Simulation summary

crystal & symmetry & system & theory & remark & result & measured \\
\hline
LiAgBi$_{2}$Se$_{4}$ & P2/m & - & r²SCAN & - & energy of formation -0.6 eV per atom & - \\
In$_{3}$GaAs$_{3}$P & Cm & - & r²SCAN & - & energy of formation -0.4 eV per atom & - \\
Mn$_{2}$V$_{3}$Pt$_{2}$Ni$_{3}$ & P4/mmm & - & GGA-PBEsol & - & energy of formation -0.2 eV per atom & - \\
Cr$_{2}$PtPdNi$_{2}$ & P4/mmm & - & PET-OMat-S (machine-learned potential) & not the ground state & lowest optical phonon at the zone centre (negative if imaginary) 80.48 cm⁻¹ & - \\
Al$_{5}$PAs$_{4}$ & Imm2 & - & r²SCAN & - & density 3.457 g/cm³; mean distance to the nearest neighbour 2.424 Å; lattice constant a 3.986 Å; lattice constant b 19.92 Å; lattice constant c 5.631 Å; mean distance from the Al site to its 4 nearest neighbours 2.440 Å & - \\
AlTaSe$_{4}$ & P2/m & - & optB88-vdW & doubtful: it includes the strain energy of another functional's geometry & energy of formation -0.8 eV per atom & - \\
Sn$_{2}$ZrS$_{6}$ & - & ultrathin sheet & HSE & - & ionization potential 7.3 eV & - \\
CFN & I4mm & - & DSH & - & theoretical band gap 11.1 eV & - \\
TaNiPt & C2/m & under biaxial strain of +1% in the (001) plane & GGA-PBEsol & - & density of states within about 0.4 eV of the Fermi level 0.537 states/eV per atom; energy relative to the unstrained cell 4.100 meV/atom; mean in-plane stress, positive in tension 4.372 GPa & - \\
Ta$_{4}$V$_{2}$Ge$_{5}$ & Ibam & - & HSE & - & volume 15 Å³ per atom & - \\
ZnPb$_{3}$Se$_{2}$Te$_{2}$ & R3m & - & GGA-PBEsol & - & energy of formation -0.4 eV per atom & - \\
ruthenium monosilicide & Pmmn & - & r²SCAN & - & theoretical band gap 0.0 eV & RuSi (P213): band gap 0.31 eV (activated resistivity) \\
AgAl7 & Fm-3m & - & r²SCAN & - & lattice constant a 8.012 Å; density 3.832 g/cm³; mean distance to the nearest neighbour 2.833 Å & - \\
Ga3AlPSb3 & Pmm2 & - & r²SCAN & - & volume 27 Å³ per atom & - \\
Al$_{2}$GaInCu$_{4}$S$_{8}$ & Amm2 & +2% [100] uniaxial strain & HSE & - & theoretical smallest direct gap 1.860 eV & - \\
Ga2Al5P7 & R3m & +2% uniaxial strain along [11-20], other dimensions held & HSE & - & theoretical smallest direct gap 2.775 eV; energy relative to the unstrained cell 3.931 meV/atom; uniaxial stress, positive in tension 3.357 GPa & - \\